First-principles data

When germanium is calculated with DFT-PBEsol (remark: doubtful), the N(E) within ~0.2 eV of EF is 0.018 states/eV per atom.

We ran vdW-DF on α-cobalt in P63/mmc and found that its N(E) within ~0.2 eV of EF is 0.942 states/eV per atom, its spin polarisation of the electronic states near the Fermi level is -68.25 % and its maximum site-projected spin moment is 1.608 μ_B. Experimentally, it has an ordered moment of 1.72 μB (for Co, 0 K, neutron diffraction).

When Ga6Na3K in I4mm (-3% biaxial strain parallel to (001)) is calculated with DFT-r2SCAN (remark: doubtful: the k-mesh, or the interpolation on it, may be too coarse), the N(E) within ~0.2 eV of EF is 0.035 states/eV per atom.

When CuRuTi2 in P4mm is calculated with DFT-PBE, the N(E) within ~0.2 eV of EF is 0.981 states/eV per atom and the Fermi velocity averaged over the Fermi surface is 2.583 10⁵ m/s.

When a two-dimensional (2D) nanosheet of copper monotelluride is calculated with r2SCAN+rVV10, the N(E) within ~0.2 eV of EF is 0.308 states/eV per atom.

We ran RPBE on P-AlTi3C and found that its N(E) within ~0.2 eV of EF is 0.572 states/eV per atom.

When manganese diboride in P6/mmm is calculated with vdW-DF-cx (remark: not the ground state), the N(E) within ~0.2 eV of EF is 0.322 states/eV per atom, the Fermi velocity averaged over the Fermi surface is 4.766 10⁵ m/s, the spin polarisation of the electronic states near the Fermi level is -0.82 % and the maximum site-projected spin moment is 1.733 μ_B. In experiments on MnB2 (P6/mmm), the ordered moment is 2.6 μB (powder, for Mn, neutron diffraction).

When SnInTe2 in P4/mmm (+1% biaxial strain parallel to (001)) is calculated with DFT (LDA), the N(E) within ~0.2 eV of EF is 0.418 states/eV per atom, the Fermi velocity averaged over the Fermi surface is 6.162 10⁵ m/s, the strain-induced change in total energy is 1.572 meV per atom and the mean in-plane stress σ∥ (positive = tensile) is 1.132 GPa.

We ran PBE+D3(BJ) on AuGaSSe in Pmm2 and found that its N(E) within ~0.2 eV of EF is 0.150 states/eV per atom and its Fermi velocity averaged over the Fermi surface is 3.262 10⁵ m/s.

When RuNiGe2 in P21 (+1.5% biaxial strain in the (010) plane) is calculated with DFT-PBE (remark: doubtful), the N(E) within ~0.2 eV of EF is 0.220 states/eV per atom.

We ran DFT-PBE on GaCa2LiO4 in P4/mmm and found that its N(E) within ~0.2 eV of EF is 0.188 states/eV per atom.

We ran DFT-PBEsol on Co6WTa in P-6m2 (+2.4% axial strain along [11-20] at fixed cross-section) and found that its N(E) within ~0.2 eV of EF is 0.982 states/eV per atom, its strain-induced change in total energy is 9.296 meV per atom and its axial stress under uniaxial loading (tensile positive) is 10.82 GPa.